Simulation summary

At the HSE06 level, Ga1 O2 S1 Y1 [P4mm] (lattice parameters set to YAlO₂S values) shows a theoretical bandgap of 3.77 eV.
According to MS1, lithium niobate-type TiFeO₃ has a theoretical bandgap of 0.00 eV.
According to HISS, Al4 Cd1 P4 Te1 [R3m] (uniaxial strain ∥ [112̄0]: +1%) has a theoretical bandgap of 1.02 eV.
At the DSH level, O1 S1 Zn2 [I4̄2d] shows a theoretical bandgap of 3.13 eV. As measured, ZnO0.5S0.5 (alloy) has a band gap of 2.6 eV (films by pulsed laser deposition and ALD).
At the HSE06 level, CdMoF6 [R-3] (remark: doubtful: it relaxed to a cell whose proportions differ from the given one's by over 8%) shows a theoretical bandgap of 2.32 eV.
At the HSE06 level, S3 Te1 Zn4 [R3m] (uniaxial strain ∥ [0001]: -3%) shows a theoretical bandgap of 1.35 eV.
At the HISS+SOC level, Cd4 S4 Se1 Zn1 [R3m] (ε_biax = +2.4% in the (0001) plane) shows a theoretical bandgap of 2.36 eV.
According to HISS, Li3UO4 [I4/mmm] (+3% uniaxial strain along [100], other dimensions held) has a theoretical bandgap of 5.17 eV.
According to LDA, Ba1 Ge3 Pd1 [I4mm] (1 GPa) has a theoretical bandgap of 0.00 eV.
At the HISS level, KAgC2 [P4/mmm] shows a theoretical bandgap of 3.75 eV.
At the QSGW level, F6 Mn1 Pb1 [R3̄m] shows a theoretical bandgap of 6.82 eV.
According to OFR2, Pt1 Ta5 [Cmmm] has a theoretical bandgap of 0.00 eV.
At the HSE06 level, Hg3 Pb1 S4 [I4̄2m] shows a theoretical bandgap of 1.63 eV.
According to HSE06, RbH [P63/mmc] has a theoretical bandgap of 3.80 eV. As measured, RbH (Fm-3m) has a band gap of 4.91 eV (powder, optical transmission).
At the r2SCAN level, Ba1 Mo1 O4 [I4₁/amd] shows a theoretical bandgap of 4.33 eV. Experiment gives Ba1 Mo1 O4 (I41/a) an optical gap of 4.43 eV (at an unstated temperature, by optical absorption, on a single crystal).
At the vdW-DF-cx level, Au2 Sn1 Te3 [Cmc2₁] (remark: doubtful: the cells may differ in a second way, such as a distortion that only some of them made, so their differences needn't come from the stated change) shows a theoretical bandgap of 0.00 eV.
According to HSE06, Al1 B4 Mo1 [P6/mmm] (uniaxial strain ∥ [11̄00]: -0.8%) has a theoretical bandgap of 0.00 eV.
At the GW (G₀W₀@r²SCAN) level, Cd6 Mg1 S7 [R3m] shows a theoretical bandgap of 2.35 eV.
At the CAM-B3LYP level, Hf1 S1 Se3 Sn1 [P3m1] (2 GPa) shows a theoretical bandgap of 3.44 eV.
According to rVV10, Bi2 Li2 O2 S1 Se1 [P4mm] has a theoretical bandgap of 1.18 eV.
According to HSEsol, Ag2 Au2 La1 [Immm] has a theoretical bandgap of 0.00 eV.
According to HSE06, Mg2SiO4 [Fd-3m] (-1.5% uniaxial strain along [111]) has a theoretical bandgap of 7.04 eV. Measurements on unstrained Mg2SiO4 (forsterite, Pnma) find an optical gap of 7.5 eV (single crystal, onset of absorption, possibly excitonic, band gap may be higher, optical transmission).
At the HSE06 level, Al4 As4 In1 P1 [R3m] (ε_biax = +1% in the (0001) plane) shows a theoretical bandgap of 1.61 eV.
According to MN15-L, Al1 Ga1 N1 Sb1 [R3m] has a theoretical bandgap of 0.00 eV.
According to r2SCAN, H6 Mg1 Sr2 [P3̄m1] has a theoretical bandgap of 3.31 eV.
According to vdW-DF-cx, ReNi5 [P-62m] has a theoretical bandgap of 0.00 eV.
At the HISS level, Be2 Hg1 Se4 Zn1 [Cm] shows a theoretical bandgap of 2.45 eV.
At the r2SCAN level, Hg2Ge2Sb3As [C2] shows a theoretical bandgap of 0.00 eV.
According to HSE06, LaTaN2Te [P4mm] has a theoretical bandgap of 0.55 eV.
At the HISS+SOC level, Ba1 Ca1 [Fd3̄m] (lattice parameters set to BaSr values) shows a theoretical bandgap of 0.00 eV.
According to PBEsol, Al3 As4 In3 Sb2 [Cm] has a theoretical bandgap of 0.00 eV.
At the HSE06 level, BeGePAs [I212121] shows a theoretical bandgap of 1.39 eV.